BaSrAuSi3 (Fmmm)
functional: DFT (r2SCAN)
C11: 163 GPa
C12: 27.0 GPa
C13: 38.8 GPa
C22: 106 GPa
C23: 26.0 GPa
C33: 161 GPa

Mg4Rh2CuAu (R-3m)
functional: DFT (r2SCAN)
plasma frequency: 5.81 eV
RMS Fermi velocity: 6.96 ×10⁵ m/s
ρ·λ: 10.8 ×10⁻¹⁶ Ω m²
lowest Drude plasma frequency: 5.62 eV
plasma frequency along the direction where it is highest: 5.91 eV
resistivity × MFP along the best axis: 10.7 ×10⁻¹⁶ Ω m²

ZnCu3 (P63/mmc, No. 194)
functional: DFT (r2SCAN)
plasma frequency: 8.37 eV
RMS Fermi velocity: 11.0 ×10⁵ m/s
ρ·λ: 7.99 ×10⁻¹⁶ Ω m²
lowest Drude plasma frequency: 7.83 eV
plasma frequency along the direction where it is highest: 9.36 eV
resistivity × MFP along the best axis: 6.53 ×10⁻¹⁶ Ω m²

AlTi2B2 (P4/mbm, No. 127)
functional: DFT (r2SCAN)
Ti 3d partial density of states at the Fermi level per eV per Ti atom: 0.67
Al 3p partial density of states at the Fermi level per eV per Al atom: 0.071
B 2p partial density of states at the Fermi level per eV per B atom: 0.054

Nb9O21(PO4) (C2)
functional: DFT (r2SCAN)
average volume per atom: 13.4 Å³ per atom
experiment: Nb9O21(PO4) (I-4): volume = 13.31 Å³/atom (diffraction)

NiCo3Sc4 (P4/mmm, No. 123)
functional: DFT (r2SCAN)
mean imaginary dielectric constant ε₂ due to interband transitions at wavelengths of 800 to 2500 nm: 14

Sn2CoY2 (C2/m, No. 12)
functional: DFT (r2SCAN)
average volume per atom: 23.5 Å³ per atom

UNiSe3 (Pnma, No. 62)
functional: DFT (r2SCAN)
plasma frequency: 0.22 eV
RMS Fermi velocity: 1.04 ×10⁵ m/s
lowest Drude plasma frequency: 0.21 eV
plasma frequency along the direction where it is highest: 0.24 eV
current spin polarisation P: 47 %

ZrGaTlCl6 (P-31c, No. 163)
functional: r2SCAN+rVV10
average Bader volume per Tl atom: 32.7 Å^3
average Bader volume per Ga atom: 23.4 Å^3
average Bader volume per Zr atom: 11.8 Å^3
average Bader volume per Cl atom: 33.4 Å^3

InGa7Sn2 (Cmmm)
functional: DFT (r2SCAN)
In 5s partial density of states at the Fermi level per eV per In atom: 0.10
In 5p partial density of states at the Fermi level per eV per In atom: 0.23
Ga 4s partial density of states at the Fermi level per eV per Ga atom: 0.079
Ga 4p partial density of states at the Fermi level per eV per Ga atom: 0.24
Sn 5s partial density of states at the Fermi level per eV per Sn atom: 0.073
Sn 5p partial density of states at the Fermi level per eV per Sn atom: 0.37

AgNa2AsO4 (Pmn21, No. 31)
functional: DFT (r2SCAN)
d_NN(As–O): 1.69 angstrom
d_NN(Na–O): 2.24 angstrom
d_NN(Ag–O): 2.35 angstrom

SrIn5Ga2 (Immm)
functional: DFT (r2SCAN)
imaginary part of the dielectric constant due to interband transitions at 3 eV: 12
imaginary part of the dielectric constant due to interband transitions at 5 eV: 2.3